Formula, Space group, Case, Theory, Remark, Result, experiment
NaBaCdSb, P4/nmm, -, HSE06 hybrid DFT, -, calculated band gap 0.0 eV, -
CsNa2TaSe3O, Cm, -, DFT (PBEsol), -, hole mass (harmonic mean over directions) 1.053 m_e, -
Ag2CuSbS4, I-42m, -, PET-MAD-S 1.6 (machine-learned potential), -, lowest optical phonon at the zone centre (negative if imaginary) 44.78 cm⁻¹, -
MnNiSi, P6₃/mmc, at 3 gigapascals, DFT (PBEsol), -, net moment 0.8 μB per atom, MnNiSi (Pnma) at ambient pressure: net moment 0.873 μB/atom
C6H2B2F2Se4, P-1, -, mBEEF, doubtful, hole mass (harmonic mean over directions) 1.794 m_e, -
Au₂CuSn₄, C2/m, -, DFT (PBEsol), -, volume 22 Å³ per atom, -
Hf3CN2, C2/m, C2/m order with 50% unlike pairs, TPSS, -, density of states within about 0.4 eV of the Fermi level 0.257 states/eV per atom, -
ZnSn4Se5, R-3m, -, PET-OMat-S (machine-learned potential), -, elastic constant C11 42.83 GPa; elastic constant C12 62.63 GPa; elastic constant C13 42.06 GPa; elastic constant C33 75.12 GPa; elastic constant C44 8.37 GPa, -
VInF₃, Pm-3m, -, DFT (PBEsol), -, volume 14 Å³ per atom, -
CdPd₅AlGa, I4mm, -, PET-OMat-S (machine-learned potential), -, volume 16 Å³ per atom, -
Hf₂MnRh, P4/mmm, -, HSE06 hybrid DFT, doubtful, mean Fermi velocity 6.143 10⁵ m/s, -
Mo3InC2, P63/mmc, -, DFT (PBEsol), -, lowest optical phonon at the zone centre (negative if imaginary) 41.82 cm⁻¹, -
Hf3Nb4N7, C2/m, -, DFT (PBEsol), -, elastic Debye temperature 552.5 K, -
γ-TeO₂, -, "ε_[001] = -2%, uniaxial", r2SCAN meta-GGA, -, onset of strong absorption (10 per μm) 3.846 eV; reflectance at 589 nm 15.55 %; refractive index at 589 nm 2.302; extinction coefficient at 589 nm 0.000; refractive index at 193 nm 2.258; extinction coefficient at 193 nm 1.339, unstrained TeO2 (phase not stated): refractive index 2.35 (visible)
CdAt₂, I-42d, -, HSE06 hybrid DFT, -, volume 49 Å³ per atom, -
CaPdP, P6₃/mmc, "(10-10) biaxial strain, ε∥ = +2%, ε⊥ = 0", WC, -, density of states within about 0.2 eV of the Fermi level 0.620 states/eV per atom, -